crystal & space group & case & functional & remark & result & expt. \\
\hline
Na$_2$In$_2$GeS$_6$ & Cc & uniaxial [001] strain of +1.6%, laterally clamped & PBEsol+D3(BJ) & - & theoretical band gap 2.26 eV & unstrained Na2In2GeS6 (Cc): band gap = 3.17 eV (powder, 298 K, UV-vis diffuse reflectance) \\
ordered Hf$_{0.5}$Ti$_{0.5}$N & C2/m & at the lattice parameters of HfZrN$_2$ & vdW-DF-cx & - & theoretical band gap 0.00 eV & - \\
Lu2MnAlO6 & P4/mmm & on the lattice of La2MnAlO6 & DFT-LDA & doubtful & net magnetic moment 0.26 μB/atom & - \\
Mn$_5$Sn$_3$ & P6$_3$/mcm & - & MS2 & - & net magnetic moment 2.00 μB/atom & Mn5Sn3 (hexagonal NiIn type, P63/mmc): saturation moment per atom = 0.769 μB \\
rhombohedral barium titanium oxide & R3m & - & GW (G₀W₀@PBE) & - & theoretical band gap 4.25 eV & BaTiO3 (P4mm): band gap = 3.2 eV (undoped) \\
KLiPdBr4 & Pmmm & - & PET-OMAD-S (machine-learned potential) & - & lowest optical phonon at the zone centre (negative if imaginary) -113.7 cm⁻¹ & - \\
In3Ga2AlSb6 & P3m1 & - & PET-MAD-S 1.6 (machine-learned potential) & - & volume 32.0 Å³/atom & - \\
Ga$_4$Al$_2$P$_3$Bi$_3$ & P-4m2 & - & DFT-LDA & - & theoretical band gap 0.00 eV & - \\
Sc$_4$YN$_5$ & I4/mmm & - & DFT (PBE) & - & bulk modulus 185 GPa & - \\
MnCoS$_2$ & R-3m & under uniaxial strain of +2% in the [0001] direction & WC & - & net magnetic moment 1.10 μB/atom & - \\
TaNbC2 & R-3m & +1.5% biaxial strain in the (0001) plane & DFT (PBE) & - & density of states within about 0.2 eV of the Fermi level 0.354 states/eV per atom; mean Fermi velocity 7.142 10⁵ m/s; energy relative to the unstrained cell 9.346 meV/atom; mean in-plane stress, positive in tension 8.593 GPa & - \\
indium(III) nitride (InN) & - & under uniaxial strain of +0.75% in the [1-100] direction & PET-OMat-S (machine-learned potential) & - & energy relative to the unstrained cell 0.422 meV/atom; uniaxial stress, positive in tension 1.119 GPa & - \\
CdZnTe2 & P-4m2 & +1.2% biaxial strain in the (110) plane & DFT (r2SCAN) & - & hole mass (harmonic mean over directions) 0.212 m_e; energy relative to the unstrained cell 1.478 meV/atom; mean in-plane stress, positive in tension 0.608 GPa & - \\
ordered Sn$_{0.5}$Si$_{2.5}$Ge$_2$C & Cm & under uniaxial strain of +1.6% in the [100] direction & SCAN & - & theoretical band gap 0.00 eV & - \\
InB5N6 & Cm & - & DFT (r2SCAN) & - & mean distance from the B site to its 4 nearest neighbours 1.682 Å & - \\
zinc-blende ZnS & F-43m & +2.4% shear strain between [001] and [110] & PBE+D4 & - & energy relative to the unstrained cell 2.012 meV/atom; shear stress 1.186 GPa & - \\